According to DFT (r2SCAN), Pb7Hf3O20 (P2/c) has a bulk elastic modulus of 145 GPa.
According to DFT-PBEsol, Au6 Pb1 Sn1 (P4/nmm, no. 129) has a bulk elastic modulus of 84 GPa.
At the DFT (r2SCAN) level, the (110) face of Be3 Ni1 (Fm-3m, no. 225) (remark: on (110), next to Ni) shows an EFS(H2 dissociation, adjacent fragments, r²SCAN) of -0.96 eV.
According to optB86b-vdW, ordered Cs0.5Li0.5Al2SbTe2 (P1, no. 1) has a computed bandgap energy of 1.15 eV.
According to DFT (r2SCAN), ZnSb2O6 (P42/mnm) has a formation energy per atom of -1.60 eV atom⁻¹.
According to DFT (r2SCAN), A15 Nb3Au has a formation energy per atom of -0.13 eV atom⁻¹.
At the DFT (r2SCAN) level, As4 Co1 O32 Pr8 V3 (Cm, no. 8) shows a formation energy per atom of -2.74 eV atom⁻¹.
According to DFT (r2SCAN), TaS2 (P63/mmc) has a volume of 20.5 Å³/atom. When TaS2 (P63/mmc) is measured, the volume is 19.18 Å³/atom (diffraction).